Simulation summary

## Nb-doped MoS2 (10^20.7 cm⁻³) grown at 1100 °C with an anion share of 1
VASP (PBEsol with hybrid band edges) results
log10 of the hole concentration in cm⁻³: 20.70
acceptor energy level: 0.177 eV
supersaturation of the dopant: 0.201 eV

## LiZnAlF6 in P312
r²SCAN results
volume per atom: 10 Å3/atom

## hexagonal SrTh2Au2Si4 (strontium thorium gold silicide) in P-6m2, #187
PBE results
enthalpy of formation: -0.7 eV per atom

## TlScS2 in P-3m1, (0001) surface
r2SCAN+rVV10 results
γ_surf: 0.3 J m-2

## orthorhombic SrSnO3 in Pnma
r²SCAN results
enthalpy of formation: -2.5 eV per atom

## orthorhombic CrOCl (chromium(III) oxychloride) in Pmmn, #59
r2SCAN+rVV10 results
exfoliation energy per unit area: 15.1 meV/Å^2

## Na2ZrAs2 in P-3m1, face: (0 0 1)
a learned potential, on slabs that it relaxed and DFT didn't results
Wulff-averaged surface energy from slabs optimized by a machine learning interatomic potential without DFT relaxation: 0.33 J m-2
area fraction of the dominant facet family in the Wulff shape (MLIP-relaxed slabs, no DFT relaxation): 49 %
flatness of the equilibrium crystal shape from slabs relaxed with a machine-learning potential rather than DFT: 2.1
elongation of the Wulff construction from slabs optimized with a machine learning interatomic potential but not with DFT: 1
Wulff shape sphericity (MLIP-relaxed slabs, no DFT relaxation): 0.79
A({001})/A_total in the Wulff construction (slabs relaxed by MLIP only, not DFT): 49 %

## cubic Sr3Ir4Sn4 intermetallic in I-43m, #217, (111) slab
r2SCAN+rVV10 results
γ_surf: 1.4 J m-2

## zinc ZIF whose ligands have Br, Cl and Cl at positions 2, 4 and 5, respectively
Our DFT code (PBE-D3) results
refractive index n: 1.505
static dielectric constant ε_s: 2.58
density: 1.85 g/cm^3

## rhombohedral KSbF6 (potassium hexafluoroantimonate) in R-3, #148
r²SCAN results
r2SCAN electronic dielectric constant: 2.01

## Zn-doped GaSb (10^18.77 cm⁻³) grown at 520 °C with an anion share of 0.5
Our DFT code (r2SCAN) results
log10 of the hole concentration in cm⁻³: 18.80
log10 concentration at the solubility limit (at./cm³): 20.61
supersaturation of the dopant: -0.761 eV

## alpha-germanium telluride
vdW-DF3-opt2 results
volume per atom: 27 Å3/atom
lab value: GeTe (Fm-3m): volume = 27.27 Å³/atom (diffraction)

## (331) cubic cesium silver indium chloride surface
r2SCAN+rVV10 results
γ_surf: 0.4 J m-2

## Zn-doped GaAs (10^19.8 cm⁻³) grown at 695 °C with an anion share of 0.9
VASP (PBEsol with hybrid band edges) results
log10 of the hole concentration in cm⁻³: 19.77
acceptor energy level: 0.0223 eV
supersaturation of the dopant: -0.0247 eV

## triclinic Hf2Br7 (hafnium bromide) in P-1, #2, without spin polarization
vdW-DF-cx results
density: 5.49 g/cm^3

## monoclinic ClSeSr in C2/m, #12
vdW-DF-cx results
density: 4.25 g/cm^3
formation energy with respect to competing phases: 118 meV atom⁻¹

## cubic ScTiN2 (scandium titanium nitride) in Fd-3m, #227
r²SCAN results
magnetization M: 0.0 μB/atom

## trigonal MgZrN2 (magnesium zirconium nitride) in P3m1, #156
r²SCAN results
elastic shear modulus: 73.7 GPa
Young's modulus: 194 GPa

## tetragonal Ni5Al3Si7 (nickel aluminum silicide) in I-4m2, #119
r²SCAN results
magnetization M: 0.0 μB/atom

## hexagonal Sn2Nb3S6 (tin niobium sulfide) in P-62m, #189
r²SCAN results
volume per atom: 21 Å3/atom

## tetragonal Ra3ZrO5 (radium zirconium oxide) in P4/mmm, #123
r²SCAN results
enthalpy of formation: -3.1 eV per atom

## orthorhombic KAgCa2Br6 (potassium silver calcium bromide) in Cmc2_1, #36
r2SCAN+rVV10 results
volume per atom: 30 Å3/atom

## rhombohedral H7Se4Y5 in R3m, #160
r2SCAN+rVV10 results
magnetization M: 0.0 μB/atom

## CrB-type PtTh
r2SCAN+rVV10 results
volume per atom: 24 Å3/atom